Formula; Symmetry; System; Theory; Remark; Result; experiment
Cu₂GaAlSe₂S₂; C2; F substitutional on S, in the growth regime where the defect forms most readily; r2SCAN with HSE06 band edges; -; E_form (EF at midgap) 2.10 eV; -
Cu2Ga2TeS3; C2; Te vacancy; r2SCAN with HSE06 band edges; further charges may be stable; "zero-phonon energy for hole capture at a centre of charge -1 1.40 eV; lattice relaxation energy for hole capture by the -1 charge state 0.30 eV; mean energy of the phonons coupled to hole capture by a centre of charge -1 21 meV; Huang–Rhys factor S (lower bound, hole capture, q = -1) 14.2; classical barrier height Eb for nonradiative h⁺ capture at q = -1 1.03 eV; emission peak energy for radiative hole capture in charge state -1 1.10 eV"; -
KSi2P3; C2/c; interstitial K; DD-RSH-CAM; -; "charge-state transition level (+/0) referenced to the VBM 1.86 eV; charge-state transition level (+/0) under the CBM 0.04 eV"; -
Ag₃O₄ (trisilver tetroxide); P2₁/c; -; r2SCAN; -; atomic volume 13.1 Å3/atom; volume 12.84 Å³/atom (diffraction)